Zn3SSeTe (P3m1), -1% biaxial strain parallel to (0001)
functional: DFT-PBEsol
volume: 22.8 Å³ per atom

InSc2AlO6 (R3), +1% biaxial strain in the (0001) plane
functional: LAK
remark: doubtful: it includes the strain energy of another functional's geometry
total energy per atom referenced to zero strain: -8.484 meV/atom

HfV3O8 (hafnium vanadium oxide) (C2/m)
functional: PET-OMat-S (machine-learned potential)
volume: 10.9 Å³ per atom

ordered CoPtSi0.5Ge0.5 (Pm)
functional: PET-OMat-S (machine-learned potential)
bulk modulus: 184 GPa

TiVO4 (titanium vanadium oxide) (P-42_1m), under uniaxial strain of +1% in the [110] direction
functional: PET-OMat-S (machine-learned potential)
total energy per atom referenced to zero strain: 1.194 meV/atom
uniaxial stress (+ tensile, − compressive): 3.615 GPa

fcc Co
functional: DFT-PBE
volume: 10.9 Å³ per atom
expt.: volume = 11.13 Å³/atom (291 K, diffraction)

La2Ni5Cu5 intermetallic (Amm2)
functional: DFT-PBE
volume: 15.1 Å³ per atom

CsBi (P21/c), +6.75% shear strain between [001] and [010]
functional: PET-MAD-S 1.6 (machine-learned potential)
total energy per atom referenced to zero strain: 4.560 meV/atom
shear stress: 0.413 GPa

Fe2Co3Pt3 intermetallic (P-4m2)
functional: DFT-r2SCAN
remark: doubtful: it includes the strain energy of another functional's geometry
ΔEf: -0.21 eV per atom

Mg3SbBi (P3m1), -1.6% biaxial strain parallel to (0001)
functional: DFT-PBEsol
total energy per atom referenced to zero strain: 4.157 meV/atom
mean in-plane stress σ∥ (positive = tensile): -1.610 GPa

SrMg (Pm-3m), at 4 GPa
functional: DFT-PBE
a-axis lattice constant: 3.977 Å
theoretical density: 2.955 g/cm3
mean nearest-neighbour distance: 3.444 Å
minimum first-shell distance around Sr: 3.444 Å
distance from strontium to the furthest atom in its first coordination sphere: 3.444 Å
relative change in volume ΔV/V0: -14.15 %

antifluorite Mg2Ge (Fm-3m)
functional: PBE0
computed E_gap: 1.18 eV
expt.: band gap = 0.54 eV (antifluorite, 298 K, indirect)